Nb2Cr3Mo in R-3m, +1% biaxial strain in the (0001) plane / r2SCAN meta-GGA / mean atomic volume 14.7 Å³/atom
MgCd<sub>2</sub>STe<sub>2</sub> in Cm, monoclinic / r2SCAN meta-GGA / mean atomic volume 31.0 Å³/atom
GaAl3N3P in Amm2, at 10 GPa / BEEF-vdW / mean atomic volume 12.3 Å³/atom
ordered Al<sub>0.25</sub>Ga<sub>0.75</sub>N in Amm2, orthorhombic / RPA@r2SCAN / E<sub>f</sub> -0.82 eV per atom
RbKSe in P4/nmm, tetragonal / TASK / calculated minimum direct band gap 4.492 eV
L12 Au<sub>3</sub>Cu, -2% (110) biaxial strain / PET-MAD-S 1.6 (machine-learned potential) / mean atomic volume 16.1 Å³/atom; vs experimental value: unstrained Au3Cu (Pm-3m): volume = 17.07 Å³/atom (diffraction)
Nb<sub>2</sub>AuC in R-3m, rhombohedral, +1.5% (10-10) biaxial strain / r2SCAN-L / mean atomic volume 15.4 Å³/atom
Ba3Hf2PbO9 in P-3m1 / HSE06 hybrid DFT / calculated VBM–CBM gap 4.65 eV
macedonite (PbTiO<sub>3</sub>), +2% (110) biaxial strain / TPSSh / calculated minimum direct band gap 3.658 eV
HfSSe in P3m1, trigonal, under 4 GPa / r2SCAN+D3(BJ) / volume strain ε<sub>V</sub> -8.628 %
BaCuGaSi<sub>2</sub> in I-4m2, tetragonal / PET-OMat-S (machine-learned potential) (remark: without LO-TO splitting) / highest-frequency Γ mode without LO–TO splitting 345 cm^-1
CuAl<sub>3</sub>P<sub>2</sub>Te<sub>2</sub> in P-4m2, tetragonal / GGA-PBEsol / min. optical phonon freq. at Γ (imag. as negative) 50.03 cm^-1
Mn2CoAl in F-43m, -3% biaxial strain in the (110) plane / GGA-PBEsol (remark: doubtful) / mean atomic volume 10.7 Å³/atom
ordered Mg<sub>0.5</sub>Zn<sub>0.5</sub>Sc<sub>2</sub>O<sub>4</sub> in R3m, rhombohedral / HSE06 hybrid DFT / calculated minimum direct band gap 5.745 eV
B-type Lu<sub>2</sub>O<sub>3</sub> / GGA-PBEsol / mean first-shell distance ⟨R⟩ for the Lu site 2.263 angstrom
Na<sub>2</sub>MnSnCl<sub>6</sub> in R3, rhombohedral / HISS / harmonic mean of the directional hole effective masses 0.932 m_e / Hill shear modulus 11.02 GPa / polycrystalline Young's modulus (Hill) 29.40 GPa / elastic stiffness c11 43.91 GPa / elastic stiffness c12 22.44 GPa / elastic stiffness c13 23.17 GPa